Calculated properties

Task: estimate the GGA-PBE result for tetragonal MnFeCo₃Ni₃ (P4mm).
Answer: DOS near EF (about ±0.2 eV) 1.015 states/eV per atom, spin polarization near the Fermi level -30.90 % and largest on-site spin moment 3.123 μ_B

Task: estimate the WC result for tetragonal BaCrSb₂ (I4/mmm) (under 4.5 GPa).
Answer: computed bandgap energy 0.00 eV

Task: estimate the GGA-PBE result for rhombohedral TiNb₄C₂N₃ (R-3m).
Answer: formation enthalpy -0.93 eV per atom

When TiFe (Pm-3m) is measured, the volume is 13.18 Å³/atom (diffraction).
Task: estimate the GGA-PBE result for B2 TiFe.
Answer: mean atomic volume 12.8 Å3/atom

Q: What does MS2 give for trigonal Al₂PAs (P3m1) (remark: doubtful: it includes the strain energy of another functional's geometry)?
A: The formation enthalpy is -0.67 eV per atom.

When La2S3 (Pnma) is measured, the volume is 25.78 Å³/atom (diffraction).
Task: estimate the GGA-PBE result for alpha-La₂S₃.
Answer: mean atomic volume 25.3 Å3/atom

Task: estimate the DFT-LDA result for rhombohedral CoNi₄Si₁₀ (R-3m) ((0001) in-plane biaxial strain of -2.4%).
Answer: (0001) out-of-plane strain 1.764 %

Task: estimate the PET-MAD-S 1.6 (machine-learned potential) result for Pb2SSe (R-3m) (+1.5% biaxial strain in the (0001) plane).
Answer: lowest optical phonon frequency at Γ (imaginary shown as negative) 40.82 1/cm

Q: What does PET-OMAD-S (machine-learned potential) give for orthorhombic Pb₃TiZr₂O₉ (Cmmm)?
A: The mean atomic volume is 13.6 Å3/atom.

Task: estimate the GGA-PBEsol result for a 2D slab of VReS₄ (with the lattice vectors of MoReS₄).
Answer: electron affinity (EA) 4.55 eV

Task: estimate the r²SCAN result for tetragonal HgZnSb (P4/nmm) (with the lattice vectors of NaZnSb).
Answer: mean nearest-neighbour (NN) spacing 2.862 Å and mean distance between the mercury site and the 9 closest atoms 3.363 Å

Measurements on unstrained InN (P63mc) find a band gap of 0.7 eV (approximate).
Task: estimate the GGA-PBEsol result for w-InN (uniaxial strain ∥ [0001]: -1.5%, transverse dimensions constant) (remark: doubtful: the gap is so narrow that the bands may be crossed or inverted).
Answer: computed min. direct gap 0.021 eV

In experiments on SrTiO3 (perovskite), the band gap is 3.2 eV (n-type anode, band-gap light photon energy).
Task: estimate the HSE result for tetragonal SrTiO₃ (P4mm).
Answer: computed bandgap energy 3.25 eV

Q: What does GGA-PBEsol give for monoclinic PtCu₅Sn₆ (C2/m) ((001) in-plane biaxial strain of +1%)?
A: The lattice constant a is 12.55 Å, the b-axis length is 4.160 Å, the length of lattice vector c is 8.642 Å, the D_calc is 9.018 g/cm3, the mean nearest-neighbour (NN) spacing is 2.590 Å and the shortest center-to-vertex distance in the Sn coordination polyhedron is 2.647 Å.

Task: estimate the MACE-MPA-0 (machine-learned potential) result for tetragonal KYHf₂O₆ (P4/mmm).
Answer: elastic constant C44 66.31 GPa, Poisson's ratio νH in the Hill approximation 0.284, longitudinal wave velocity of the polycrystalline aggregate 6.297 km/s, aggregate shear-wave velocity VS 3.459 km/s and elastic-constant Debye temperature TD 479.7 K

Task: estimate the PET-OMat-S (machine-learned potential) result for tetragonal GdFe₂Ge₂ (I4/mmm).
Answer: formation enthalpy -0.46 eV per atom

Q: What does PET-OMat-S (machine-learned potential) give for orthorhombic Pd₅Pb₃ (Pbam)?
A: The formation enthalpy is -0.21 eV per atom.

Q: What does GGA-PBEsol give for tetragonal Zn₂SeS (P-4m2)?
A: The elastic constant C33 is 97.63 GPa, the elastic constant C44 is 42.69 GPa, the Poisson's ratio νH in the Hill approximation is 0.310, the longitudinal wave velocity of the polycrystalline aggregate is 4.828 km/s, the aggregate shear-wave velocity VS is 2.535 km/s and the elastic-constant Debye temperature TD is 307.0 K.

Task: estimate the GGA-PBEsol result for CdFeOS (R3m) (-1% uniaxial strain along [0001]).
Answer: lattice constant a 3.299 Å, length of lattice vector c 17.74 Å, D_calc 6.446 g/cm3, mean nearest-neighbour (NN) spacing 2.302 Å, shortest center-to-vertex distance in the Fe coordination polyhedron 2.241 Å and longest Fe bond length in the first coordination shell 2.368 Å

Q: What does rev-vdW-DF2 give for monoclinic TiO?
A: The computed bandgap energy is 0.00 eV.

Q: What does PBE+U give for orthorhombic Ge₂ZrTiO₆ (Pmm2)?
A: The computed bandgap energy is 1.56 eV.

Task: estimate the r²SCAN result for hexagonal Sc₂GaBi₃ (P-6m2).
Answer: computed bandgap energy 0.00 eV

When Ge2Sb2Te5 (layered tetradymite-like, P-3m1) is measured, the formation enthalpy is -96.16 kJ/mol, or -0.1107 eV/atom (298 K, silver-saturated, extrapolated from 455-505 K, EMF of galvanic cells).
Q: What does PET-OMAD-S (machine-learned potential) give for Ge2Sb2Te5 (R3m) (remark: doubtful: it includes the strain energy of another functional's geometry)?
A: The formation enthalpy is -0.09 eV per atom.

Task: estimate the GGA-PBEsol result for tetragonal MgNiH₂ (P4/mmm).
Answer: lattice constant a 3.252 Å, length of lattice vector c 3.152 Å, D_calc 4.235 g/cm3, mean nearest-neighbour (NN) spacing 1.786 Å, shortest center-to-vertex distance in the Ni coordination polyhedron 1.626 Å and longest Ni bond length in the first coordination shell 1.626 Å